r2SCAN gives Ru5Cu3 (Amm2) a cell volume per atom of 12.9 A^3/atom.
PBEsol gives PtLaSb (P6$_{3}$/mmc, #194) a cell volume per atom of 24.6 A^3/atom.
r2SCAN predicts that Ta$_{2}$HfN (P4/nmm, #129) (external pressure of 4 GPa) has a cell volume per atom of 14.8 A^3/atom.
r2SCAN gives PtSr$_{4}$ (P2/m, #10) a cell volume per atom of 46.3 A^3/atom.
optB86b-vdW gives Ag3Mg2BiO6 (C2/m) a cell volume per atom of 13.7 A^3/atom.
PET-OMAD-S (machine-learned potential) gives AlCuMg$_{2}$Se$_{4}$ (I-42m, #121) a cell volume per atom of 23.6 A^3/atom.
PBEsol gives Sn$_{2}$TiHfC$_{4}$ (P3m1, #156) (-1% (11-20) biaxial strain) a cell volume per atom of 15.0 A^3/atom.
r2SCAN gives PtMo$_{3}$NbTa$_{3}$ (Pmmm, #47) a cell volume per atom of 16.6 A^3/atom.
PBEsol gives Sr$_{2}$SeTe (P4/mmm, #123) a cell volume per atom of 33.2 A^3/atom.
PET-OMat-S (machine-learned potential) predicts that Al$_{3}$Ga$_{4}$InN$_{8}$ (R3m, #160) has a cell volume per atom of 11.8 A^3/atom.
r2SCAN predicts that CdCa$_{2}$As$_{2}$ (Cmc2$_{1}$, #36) has a cell volume per atom of 25.5 A^3/atom. When it is measured, the volume is 25.44 Å³/atom (296 K, diffraction).
PBEsol predicts that wurtz-kesterite ZnCu$_{2}$SiS$_{4}$ (under uniaxial strain of +1% in the [100] direction) has a cell volume per atom of 17.6 A^3/atom. When unstrained ZnCu2SiS4 (Pmn21) is measured, the volume is 18.26 Å³/atom (296 K, diffraction).
HSE06 gives AgHg2InSe4 (I-42m) (-1% biaxial strain in the (001) plane) a cell volume per atom of 28.7 A^3/atom.
PBEsol predicts that AlRu$_{3}$Ta$_{4}$ (P4/mmm, #123) has a cell volume per atom of 15.8 A^3/atom.
HSE06 predicts that Ga$_{2}$InP$_{3}$ (I-4m2, #119) (-2.4% (001) biaxial strain) has a cell volume per atom of 21.4 A^3/atom.
r2SCAN predicts that GaInF$_{6}$ (R-3, #148) has a cell volume per atom of 13.0 A^3/atom.